Calculated properties

With PET-OMAD-S (machine-learned potential), we obtain for YIn4N5 in Immm (remark: without LO-TO splitting) a highest phonon wavenumber at q = 0 (without LO–TO splitting) of 545 cm-1.
Calculations on GeTi3O8 in P312 (uniaxial strain ε = -1.5% along [0001]) with PBEsol yield a ⟨ε_⊥⟩ of 0.577 %.
Calculations on cubic germanium selenide (under 2 GPa) with LDA yield a volume of 20.4 A^3/atom. Experimentally, GeSe (Pnma) at ambient pressure has a volume of 22.91 Å³/atom (diffraction).
Calculations on PZT 50/50 in I4mm with r²SCAN+rVV10 (remark: doubtful: it relaxed to a cell whose proportions differ from the given one's by over 8%) yield a calculated minimum direct band gap of 2.987 eV.
With SevenNet-l3i5 (machine-learned potential), we obtain for Rb2WCl6 in Fm-3m (with the lattice vectors of Cs2WCl6) a K_0 of 6 GPa.
Calculations on Ba2ZrSnO6 in P4/mmm (+1.2% (001) biaxial strain) with PBEsol yield a lowest optical phonon frequency at Γ (imaginary shown as negative) of 77.69 cm-1, an orientationally averaged electronic relative permittivity ε_r,∞ of 4.789, an isotropically averaged refractive index n(λ → ∞) of 2.188 and a n_e − n_o of 0.007.
Calculations on zircon-type bismuth vanadate (-1.2% (001) biaxial strain) with MACE-MPA-0 (machine-learned potential) yield a volume of 14.6 A^3/atom. In experiments on unstrained BiVO4 (I41/amd), the volume is 14.63 Å³/atom (diffraction).
With rev-vdW-DF2, we obtain for CsGaS2-mC16 a calculated electronic band gap of 2.83 eV.